{"formula": "ScInGa2N4", "sg": "R-3m", "case": "under biaxial strain of +2.4% in the (0001) plane", "xc": "r²SCAN", "atomic volume [Å³ per atom]": 11}
{"formula": "NaScBi2O6", "sg": "R3", "case": "under biaxial strain of -1.5% in the (0001) plane", "xc": "MACE-MPA-0 (machine-learned potential)", "atomic volume [Å³ per atom]": 14}
{"formula": "MgLaPd2Si", "sg": "I-4m2", "xc": "TM", "atomic volume [Å³ per atom]": 19}
{"formula": "MgGeO3", "sg": "R32", "xc": "rigid-ion Morse (force field)", "atomic volume [Å³ per atom]": 10, "experiment": "MgGeO3 (C2/c): volume 10.88 Å³/atom (293 K, diffraction)"}
{"formula": "AgAuI2", "sg": "C2/m", "xc": "GGA-PBEsol", "atomic volume [Å³ per atom]": 32}
{"formula": "Nb8AsP7", "sg": "Cmm2", "case": "under biaxial strain of -0.8% in the (010) plane", "xc": "MACE-MPA-0 (machine-learned potential)", "atomic volume [Å³ per atom]": 16}
{"formula": "HfV2In4", "sg": "I4/mmm", "xc": "HSE", "atomic volume [Å³ per atom]": 19}
{"formula": "SrTiO3", "sg": "R-3", "case": "under biaxial strain of -1.5% in the (10-10) plane", "xc": "PET-OMAD-S+D3(BJ) (machine-learned potential)", "atomic volume [Å³ per atom]": 12, "experiment": "unstrained SrTiO3 (Pm-3m): volume 11.85 Å³/atom (diffraction)"}